First-principles data

[r2SCAN+U] CaFeO(AsO4) (C2/c): volume = 12.2 Å³ per atom
[DFT-r2SCAN] Co3ZnB2 (C2/m): volume = 9.1 Å³ per atom
[DFT-r2SCAN] D022 titanium trialuminide: volume = 15.7 Å³ per atom
[revTPSS] Mn5Ge (manganese germanide) (Cmmm, #65): volume = 11.6 Å³ per atom
[DFT-r2SCAN] Ti-W compound TiW3 (Fm-3m, #225): volume = 15.8 Å³ per atom
[r2SCAN+rVV10] Rb-Zn-Bi compound RbZnBi (P63/mmc, #194): volume = 35.1 Å³ per atom
[DFT-r2SCAN] Nd-Fe-Al compound NdFe4Al8 (I4/mmm, #139): volume = 14.9 Å³ per atom
[DFT-r2SCAN] Fe11Si5 (iron silicide) (Pm-3m, #221): volume = 10.6 Å³ per atom
[DFT-r2SCAN] TiTa8 (I4/mmm): volume = 17.9 Å³ per atom
[DFT-r2SCAN] Th-Ni compound ThNi2 (P6/mmm, #191): volume = 18.1 Å³ per atom [experiment: volume 17.50 Å³/atom (diffraction)]
[DFT-r2SCAN] YTh2Si2 (yttrium thorium silicide) (P4/mbm, #127): volume = 25.2 Å³ per atom
[DFT-r2SCAN] Mn3Fe5 (Pmm2): volume = 12.7 Å³ per atom
[r2SCAN+U] MgCoF6 (magnesium cobalt fluoride) (C2/m, #12), without spin polarization: volume = 11.8 Å³ per atom
[DFT-r2SCAN] DyFe4Si2 (dysprosium iron silicide) (Pnnm, #58): volume = 14.2 Å³ per atom
[DFT-r2SCAN] Co-Al compound Co5Al (P-62m, #189): volume = 11.1 Å³ per atom
[r2SCAN+rVV10] Si3Te2S (P-3m1, #164): volume = 21.6 Å³ per atom